TmCo3P2 (Pmmn)
functional: DFT (r2SCAN)
mean atomic volume: 12.7 Å^3/atom

C7H7NO3 (P-1, No. 2)
functional: r²SCAN+rVV10
mean atomic volume: 8.7 Å^3/atom
measured: volume 9.29 Å³/atom (150 K, diffraction)

NbNi4Cu (F-43m, No. 216)
functional: DFT (r2SCAN)
mean atomic volume: 11.8 Å^3/atom

Zr4NiCu (I422, No. 97)
functional: DFT (r2SCAN)
mean atomic volume: 18.6 Å^3/atom

MnAl2H5 (I4mm, No. 107)
functional: DFT (r2SCAN)
mean atomic volume: 6.9 Å^3/atom

Ca2MgBiSb (Cmc21, No. 36)
functional: r²SCAN+rVV10
mean atomic volume: 30.1 Å^3/atom

Ba5ScSe6 (C2/m, No. 12)
functional: r²SCAN+rVV10
mean atomic volume: 32.6 Å^3/atom

Ba2PdAs3 (Fmmm, No. 69)
functional: r²SCAN+rVV10
mean atomic volume: 26.9 Å^3/atom

C28H24CoN18 (P-1, No. 2)
functional: r²SCAN+rVV10
mean atomic volume: 9.8 Å^3/atom

Sr2BiRhO6 (C2/m, No. 12)
functional: DFT (r2SCAN)
mean atomic volume: 13.5 Å^3/atom

K4CuNi3F12 (I4/mmm)
functional: r²SCAN+U
mean atomic volume: 12.9 Å^3/atom

MgHfIr2 (Fm-3m, No. 225)
functional: DFT (r2SCAN)
mean atomic volume: 16.0 Å^3/atom

Mg2MnPt3 (Cmmm, No. 65)
functional: DFT (r2SCAN)
mean atomic volume: 15.2 Å^3/atom

YAgGa (P-62m, No. 189)
functional: DFT (r2SCAN)
mean atomic volume: 20.9 Å^3/atom

Ba2Cd2Sb3 (C2/m, No. 12)
functional: r²SCAN+rVV10
mean atomic volume: 33.8 Å^3/atom
measured: volume 33.44 Å³/atom (170 K, diffraction)

RbMgMoCl6 (P312)
functional: r²SCAN+U+rVV10
mean atomic volume: 28.9 Å^3/atom